Ni4Sb3Te2 [P-6m2] by r2SCAN meta-GGA → magnetic moment per atom 0.00 μB/atom
cubic LuCu₇O₁₂ [Im3̄] by r2SCAN+U → bulk modulus B_0 209 GPa
Cu3O4 [Fm-3m], (110) surface by r2SCAN meta-GGA → WF 6.17 eV
triclinic CuMn₂O₃ [P1̄] by r2SCAN+U → volume per atom 11.7 Å³/atom
tetragonal ZnGa₂SiAs₄ [I4̄] by r2SCAN meta-GGA → bulk modulus B_0 75 GPa
monoclinic YNiNbO₅ [Pc] by r2SCAN+U → density 5.58 g/cc
monoclinic Sn₂RuSe₆ [C2/m] by r2SCAN+rVV10 → formation enthalpy -0.44 eV atom⁻¹
monoclinic Bi₂FeO₅ [P2₁] by r2SCAN+U+rVV10 → formation enthalpy -1.38 eV atom⁻¹
cubic Co₆NiPt [Fm3̄m] by r2SCAN meta-GGA → formation energy ΔE_cp relative to the most competing phases 49 meV atom⁻¹, DOS(E_F) 0.69 per eV per atom
hexagonal Y₂BiCl [P6₃/mmc] by r2SCAN meta-GGA → calculated band gap 0.00 eV
monoclinic FeGe₂ [C2/m] by r2SCAN meta-GGA → max. atomic moment 2.31 μ_B, magnetization 0.00 T, magnitude of the spin polarisation P at the Fermi energy 0.00 % [experiment: FeGe2 (tetragonal Al2Cu type, I4/mcm): ordered moment 1.2 μB (for Fe)]
NiCdZn [Imma] by r2SCAN+rVV10 → calculated band gap 0.00 eV
CdO [F-43m] by r2SCAN+rVV10 → magnetic moment per atom 0.00 μB/atom
YNiZn4 [Cccm] by r2SCAN meta-GGA → bulk modulus B_0 104 GPa
monoclinic YNbPd₂Se₅ [C2/m] by r2SCAN+rVV10 → volume per atom 21.5 Å³/atom
rhombohedral Cs₆CdTl₆Sn₆ [R3̄] by r2SCAN meta-GGA → magnetic moment per atom 0.00 μB/atom
Cu3VS3 [Cmm2] by r2SCAN+rVV10 → max. atomic moment 1.33 μ_B, magnetization 0.01 T, magnitude of the spin polarisation P at the Fermi energy 22 %
CuHgO2 [P21/c] by r2SCAN meta-GGA → density 9.42 g/cc, formation energy ΔE_cp relative to the most competing phases 47 meV atom⁻¹, cohesion energy 3.05 eV atom⁻¹
TiCrAs [P-62m] by anisotropic Eliashberg theory in PBEsol → T_c (aniso. Eliashberg) 0.0 K
tetragonal Cr₃SnN [P4̄m2] by r2SCAN meta-GGA → volume per atom 13.9 Å³/atom
Rb2K2ZrPo4 [Pmmn] by r2SCAN meta-GGA → magnetic moment per atom 0.00 μB/atom
hexagonal As₂Te₃ [P6₃cm] by r2SCAN+rVV10 → volume per atom 31.9 Å³/atom [experiment: As2Te3 (C2/m): volume 28.45 Å³/atom (diffraction)]
(011̄2) trigonal KBa₂RuNb₂O₉ surface [P3̄m1] by r2SCAN meta-GGA → WF 3.64 eV
monoclinic MoPNSe₃ [C2/m] by r2SCAN+rVV10 → volume per atom 19.7 Å³/atom